First-principles data

With PBEsol, we obtain for Ti2HfC2N (space group I4mm) (on the lattice of Ti2VC2N) a D(E) averaged from about 0.2 eV below to about 0.2 eV above EF of 0.242 states/eV per atom, an intraband plasma frequency ωp (isotropic average) of 5.422 eV, a Drude ħω_p (ab-plane component) of 5.334 eV, a Drude ħω_p (c-axis component) of 5.595 eV, a product of resistivity and electron mean free path, averaged over directions of 11.38 10⁻¹⁶ Ω m² and an in-plane ρλ product of 11.69 10⁻¹⁶ Ω m².

Calculations on rosiaite (lead metaantimonate) (biaxially strained by +2% in the (0001) plane, cell otherwise fixed) with PBEsol yield an electron effective mass of 0.41 m₀.

Calculations on SnAg3 (space group Pm-3m, no. 221) with PBEsol yield a D(E) averaged from about 0.2 eV below to about 0.2 eV above EF of 0.317 states/eV per atom, an average vF of 11.32 10⁵ m/s, a shear modulus (VRH average) of 26.20 GPa, a Hill-averaged Young's modulus of 72.31 GPa, a c11 of 125.1 GPa and a c12 of 88.17 GPa. Measurements on SnAg3 (Pmmn) find a Young's modulus of 78.9 GPa (nanoindentation).

With PBEsol, we obtain for ordered NiGe0.5Si0.5 (space group Pmm2, no. 25) a B0 of 172 GPa.

With PBEsol, we obtain for SiGe (space group P-6m2) (+3.6% biaxial strain in the (0001) plane) a cell volume per atom of 23 Å³ per atom.

With PBEsol, we obtain for rutile stannic oxide ((001) plane strained biaxially by +1.5%) a unit-cell parameter a of 4.845 Å, a unit cell dimension c of 3.184 Å, a crystal density of 6.697 g/cm³, a mean nearest-neighbour distance of 2.073 Å, a d_min(Sn–first shell) of 2.073 Å and a d_max from Sn to its first coordination shell of 2.099 Å. When unstrained SnO2 (P42/mnm) is measured, a = 4.74 Å. When unstrained SnO2 (tetragonal, P42/mnm) is measured, the density is 7 g/cm³.

With r2SCAN, we obtain for rock-salt NbC (space group Fm-3m) (-1.2% uniaxial strain along [110]) a cell volume per atom of 11 Å³ per atom. Measurements on unstrained NbC (Fm-3m) find a volume of 11.16 Å³/atom (diffraction).

With HSE06, we obtain for α-calcium fluoride ((001) plane strained biaxially by -1%) a calculated min. direct gap of 9.806 eV. Experimentally, unstrained CaF2 (fluorite, Fm-3m) has a smallest direct gap of 11.7 eV (single crystal, Γ15-Γ1 interband transition, above exciton peak, reflection spectra).